Simulation summary

## MgSnGe2Sb4 (Cm), +1.5% uniaxial strain along [010]
MACE-MPA-0 (machine-learned potential) results
strain energy per atom: 1.128 meV per atom
σ (uniaxial, tension positive): 0.877 GPa

## Al4PAs3 (Pmm2), +3% biaxial strain in the (001) plane
GGA-PBEsol results
a-axis lattice constant: 4.101 angstrom
lattice constant b: 8.204 angstrom
c-axis length: 5.438 angstrom
mass density: 3.300 g/cm³
mean nearest-neighbor separation: 2.441 angstrom
min. As–1NN distance: 2.475 angstrom

## Cr2Au (I4/mmm)
GGA-PBE results
remark: doubtful
DOS near EF (about ±0.2 eV): 1.186 states/eV per atom
avg. Fermi velocity vF: 2.584 10⁵ m/s

## AlInNSb (Pmm2)
MACE-MPA-0 (machine-learned potential) results
remark: doubtful: it relaxed to a cell whose proportions differ from the given one's by over 8%
atomic volume: 20.8 Å³/atom

## WMoN (R3m), at 1.5 GPa
AM05 results
DOS near EF (about ±0.2 eV): 0.538 states/eV per atom
avg. Fermi velocity vF: 4.122 10⁵ m/s

## hexagonal-diamond germanium, +3% shear strain between [1-100] and [0001]
PET-OMAD-S (machine-learned potential) results
wavenumber of the lowest-lying optical phonon at the Brillouin zone centre (negative if imaginary): 54.90 cm-1

## Ni2CuSn (R3m)
GGA-PBEsol results
formation energy: -0.14 eV per atom

## Ba4Zr2SnPbO12 (I4/mmm), +2.25% shear strain between [110] and [001]
GGA-PBEsol results
strain energy per atom: 1.847 meV per atom
shearing stress (τ): 1.788 GPa

## ordered MoSe0.5Te1.5 (P3m1), +1% uniaxial strain along [11-20]
PBE+D3(BJ) results
atomic volume: 23.1 Å³/atom

## ordered PbHf0.5Zr0.5O3 (P4mm), -0.8% biaxial strain in the (110) plane
SevenNet-l3i5+D3(BJ) (machine-learned potential) results
strain energy per atom: 1.609 meV per atom
average in-plane stress (tensile positive): -2.271 GPa

## Si7C9 (Pmm2)
rVV10 results
formation energy: 0.73 eV per atom

## anatase hafnia
optB88-vdW results
calculated band-gap energy: 4.32 eV
experiment: HfO2 (phase not stated): band gap 5.6 eV

## Cs2LiSbI6 (Fm-3m), at 1.5 GPa
GGA-PBEsol results
atomic volume: 38.0 Å³/atom

## Hg2PBr (P3m1)
GGA-PBEsol results
remark: doubtful: it includes the strain energy of another functional's geometry
formation energy: -0.01 eV per atom

## MgPb3O4 (I4mm), +1.5% biaxial strain in the (001) plane
HSEsol results
calculated band-gap energy: 2.99 eV

## tantalum arsenide (I41md)
GGA-PBEsol results
elastic stiffness coefficient c44: 88.75 GPa
isotropic Poisson ratio (VRH): 0.285
longitudinal sound velocity vl (polycrystalline): 5.066 km s⁻¹
S-wave velocity of the polycrystalline material: 2.777 km s⁻¹
θD from the mean sound velocity: 357.9 K

## Sn2ZrTiO6 (Amm2), +1.5% biaxial strain in the (001) plane, other dimensions held
r2SCAN meta-GGA results
mean nearest-neighbor separation: 1.972 angstrom
min. Sn–1NN distance: 2.153 angstrom
maximum distance from Sn to its first-shell neighbors: 2.593 angstrom

## ordered Ta0.5Nb0.5N (Amm2), -1% uniaxial strain along [100]
GGA-PBE results
DOS near EF (about ±0.4 eV): 0.191 states/eV per atom
strain energy per atom: 2.043 meV per atom
σ (uniaxial, tension positive): -5.635 GPa

## ordered GeS0.5Se0.5 (Pmn21), -1.5% uniaxial strain along [100]
rev-vdW-DF2 results
atomic volume: 22.3 Å³/atom

## Ag3Bi2SbS6 (P-3m1), at 1.5 GPa
GGA-PBE results
calculated smallest valence-to-conduction band gap at the same k-point: 0.745 eV

## KAsO2 (R-3m)
GGA-PBEsol results
average electron effective mass: 0.35 m_0

## M'-YTaO4 (P2/c)
GGA-PBE results
formation energy: -3.26 eV per atom
experiment: formation enthalpy -3.571 eV/atom (M' monoclinic, powder, 298 K, oxide melt solution calorimetry with literature oxide enthalpies)

## Cs2CdSeSO6 (R-3m), R-3m order with 100% unlike pairs
MACE-MPA-0+D3(BJ) (machine-learned potential) results
total energy with respect to the R3m-ordered phase: 0.327 meV per atom

## magnesium metasilicate (Cm), +1.5% biaxial strain in the (100) plane, other dimensions held
SevenNet-0 (machine-learned potential) results
remark: doubtful: it relaxed to a cell whose proportions differ from the given one's by over 8%
strain energy per atom: 4.185 meV per atom
average in-plane stress (tensile positive): 4.114 GPa